AlB3N3Sb [Pmm2] / PET-MAD-S 1.6 (machine-learned potential) (remark: doubtful: it includes the strain energy of another functional's geometry) / ΔE_f: -0.24 eV per atom
Ti6ZnSn [P-6m2], +0.5% biaxial strain in the (11-20) plane / PET-OMAD-S (machine-learned potential) / V/N: 16.6 Å^3/atom
InAlAsSb [R3m], -0.5% uniaxial strain along [0001] / GGA-PBE / lowest zone-center optical phonon frequency (negative if imaginary): 45.12 cm-1
cubic perovskite CsCdF3 / GGA-PBE / CBM effective mass: 0.42 mₑ
TiVO4 [I-4m2], +4.5% shear strain between [110] and [001] / r²SCAN / density of states within about 0.2 eV of the Fermi energy: 0.497 states/eV per atom / spin polarisation of the electronic states near the Fermi level: 100 % / maximum atom-resolved spin moment: 1.038 Bohr magnetons
cubic NaTaO3 [Pm-3m], +1% biaxial strain in the (001) plane / r²SCAN / V/N: 12.5 Å^3/atom; vs measured: unstrained NaTaO3 (Pm-3m): volume = 12.15 Å³/atom (diffraction)
GeSSe, nanosheet, +2.4% uniaxial strain in its plane, at right angles to a shortest lattice vector, other dimensions held / GGA-PBE / average nearest-neighbour interatomic distance: 2.494 angstrom / distance between the outermost atomic planes: 2.888 angstrom / min. Se–1NN distance: 2.556 angstrom / longest Se bond length in the first coordination shell: 2.585 angstrom
Hf2MoTiO8 [Pmm2] / WC / net magnetic moment μ: 0.16 μ_B/atom
PbZnSeTe [R3m] / GGA-PBEsol / density of states within about 0.2 eV of the Fermi energy: 0.103 states/eV per atom
Ag3In3Sn2 [Pmm2], at 2 GPa / r²SCAN / density of states within about 0.2 eV of the Fermi energy: 0.339 states/eV per atom
GaN, -2% uniaxial strain along [0001] / HSE06@PBE / calculated smallest direct gap: 3.263 eV; vs measured: unstrained GaN (P63mc): band gap = 3.34 eV
TaMo2ReS8 [Imm2] / PBE+D3(BJ) / V/N: 17.5 Å^3/atom
MoRu3 [Imm2] / GGA-PBEsol / V/N: 13.8 Å^3/atom
Hf2SiN4 [Imma] / MACE-MPA-0 (machine-learned potential) / lowest zone-center optical phonon frequency (negative if imaginary): 68.95 cm-1
IrNiGeSi [Pmc2_1], +2.4% uniaxial strain along [001] / GGA-PBEsol / density of states within about 0.2 eV of the Fermi energy: 0.362 states/eV per atom / σ_uniaxial (tensile > 0): 3.973 GPa
MnCo4Ni3 [P-4m2] / GGA-PBEsol / V/N: 10.6 Å^3/atom